We ran PET-MAD-S 1.6 (machine-learned potential) on Ga3P2Sb in I-4m2 and found that its volume is 23 Å³ per atom.
When zinc-blende AlP in F-43m (-1% biaxial strain in the (001) plane) is calculated with PET-MAD-S 1.6 (machine-learned potential), the volume is 20 Å³ per atom.
When SrGaSiH in P3m1 (+3.6% biaxial strain in the (0001) plane) is calculated with PET-OMat-S (machine-learned potential), the volume is 20 Å³ per atom. Experimentally, unstrained SrGaSiH (P3m1) has a volume of 19.00 Å³/atom (diffraction).
We ran r²SCAN on BAl2As2Sb in #119 and found that its formation energy is -0.1 eV per atom.
We ran PET-OMAD-S (machine-learned potential) on PtAu in #123 and found that its bulk modulus is 218 GPa.
When D022 TaAl3 (P = 9 GPa) is calculated with r²SCAN (remark: doubtful), the resistivity from phonons at 300 K (in the basal plane) is 17.24 μΩ cm, the resistivity from phonons at 300 K (along c) is 19.07 μΩ cm, the electron-phonon coupling constant λ is 0.084 and the electrons' mean free path at 300 K is 43.81 nm. In experiments on TaAl3 (I4/mmm) at ambient pressure, the resistivity is 141.9 μΩ cm.
We ran LDA on TiAl in P-6m2 (1 + 1 superlattice) and found that its density of states within about 0.4 eV of the Fermi level is 1.075 states/eV per atom and its largest spin moment on one atom is 0.000 μB.
We ran GGA-PBE on HfRuPdSi2 in I-4m2 (on the lattice of HfRuNiSi2) and found that its density of states within about 0.2 eV of the Fermi level is 0.363 states/eV per atom.